Computed values

Compound  Space group  Case  experiment  Functional  Remark  Result
Zr2GeSiO8  I-4  -  -  DFT-PBE  -  formation energy -2.80 eV/atom
MgCdTe2  I-42d  -  -  DFT-PBEsol  -  formation energy -0.60 eV/atom
GaInSeTe  -  2D sheet  -  r2SCAN+D3(BJ)  doubtful  ionization potential 5.15 eV
Rh2SiGe  Pmc21  superlattice, 3/3 stacking  -  DFT-PBEsol  -  volume 14.2 Å³/atom
Al  Fm-3m  -  volume 16.41 Å³/atom (diffraction)  DFT-PBE  -  volume 16.5 Å³/atom
AlIn3P2Sb2  Pmm2  -  -  DFT-PBEsol  -  volume 28.3 Å³/atom
Zn2MgCdS4  P3m1  -  -  revPBE  -  volume 23.3 Å³/atom
In2EuSi2  P4mm  -  -  DFT-PBE  -  density of states within about 0.4 eV of the Fermi level 0.521 states/eV per atom; spin polarisation near the Fermi level 67.08 %; largest spin moment on one atom 6.711 μB
CoNi3Fe3Mn  Pmm2  superlattice, 2/2 stacking  -  DFT-PBEsol  -  magnetic moment 1.70 μB/atom
ZnHgCdS3  P3m1  -  -  PBE0  -  calculated band gap 2.29 eV
AlMgIr2Y2  Pmma  superlattice, 2/2 stacking  -  SevenNet-0 (machine-learned potential)  -  volume 19.4 Å³/atom
Ag2PtNiMo4  Pmm2  superlattice, 2/2 stacking  -  DFT-PBEsol  -  calculated band gap 0.00 eV
Nb2Ta2AsP3  Pm  superlattice, 2/2 stacking  -  DFT-PBE  -  volume 16.4 Å³/atom
SnAuY  P63mc  -  -  r2SCAN+rVV10  doubtful  density of states within about 0.4 eV of the Fermi level 0.136 states/eV per atom
NbZrN2  P4/mmm  -  -  TPSS  -  density of states within about 0.4 eV of the Fermi level 0.448 states/eV per atom
TaS2  -  2D sheet, bilayer, parallel stacking, S over S  -  r2SCAN+D3(BJ)  -  work function 5.12 eV
Y6AlGaC2  R-3m  2 + 2 superlattice  -  B3LYP  -  calculated band gap 0.53 eV
PtIrMo6  Pm-3  superlattice, 1/1 stacking  -  DFT-PBE  -  formation energy -0.10 eV/atom
Cd2PCl  -  2D sheet, bilayer, 180° twist, Cd on top of Cd  -  SevenNet-0+D3(BJ) (machine-learned potential)  -  binding energy of the two layers 0.170 J/m²
AlGaNP  Pc  2 + 2 superlattice  -  DFT-PBE  -  mean distance from Ga to its nearest neighbour 2.062 Å; mean distance from Al to its nearest neighbour 1.961 Å
MoTe2  -  2D sheet, double layer, interlayer rotation 180°, Te at the Mo top site  -  HSE06@PBE  doubtful: the step to a band edge, which was taken from another method's bands, may not hold here  calculated smallest direct gap 1.666 eV
NbTaCu2O6  R-3  superlattice, 1/1 stacking  -  MACE-MPA-0 (machine-learned potential)  -  volume 11.5 Å³/atom
Zn2AuPtY2  P4mm  superlattice, 2/2 stacking  -  DFT-PBE  doubtful: the k-mesh, or the interpolation on it, may be too coarse  density of states within about 0.4 eV of the Fermi level 0.427 states/eV per atom
BiNb3TaAsP2  Pmm2  superlattice, 1/1 stacking  -  DFT-PBEsol  -  formation energy -0.56 eV/atom
GaInSSe  -  2D sheet, double layer, interlayer rotation 180°, Se at the Ga top site  -  revPBE+D3(BJ)  -  electron affinity 4.48 eV
WZrGe2Si2  Amm2  -  -  PET-OMAD-S (machine-learned potential)  -  volume 15.4 Å³/atom
Ge2NbSiC2Sn2  P3m1  superlattice, 2/2 stacking  -  DFT-PBEsol  -  density 5.845 g/cm³; mean distance to the nearest neighbour 2.150 Å; lattice constant a 3.617 Å; lattice constant c 26.46 Å; mean distance from Si to its nearest neighbour 1.877 Å; mean distance from Nb to its nearest neighbour 2.066 Å
Cr2Se2Te  -  2D sheet, bilayer, parallel stacking, Te above subsurface Se  -  rev-vdW-DF2  doubtful  work function 5.42 eV
GaS  -  2D sheet, two stacked monolayers, same orientation, sulfur over hollow sites  -  PBE+D3(BJ)  -  binding energy of the two layers 0.279 J/m²
GaAlPSb  Pm  superlattice, 1/1 stacking  -  DFT-PBE  -  elastic Debye temperature 323.1 K
IrAg  P4/mmm  superlattice, 3/3 stacking  -  DFT-PBE  -  formation energy 0.15 eV/atom
CoRhRuTi  Pmmm  -  -  rSCAN  doubtful: it includes the strain energy of another functional's geometry  formation energy -0.31 eV/atom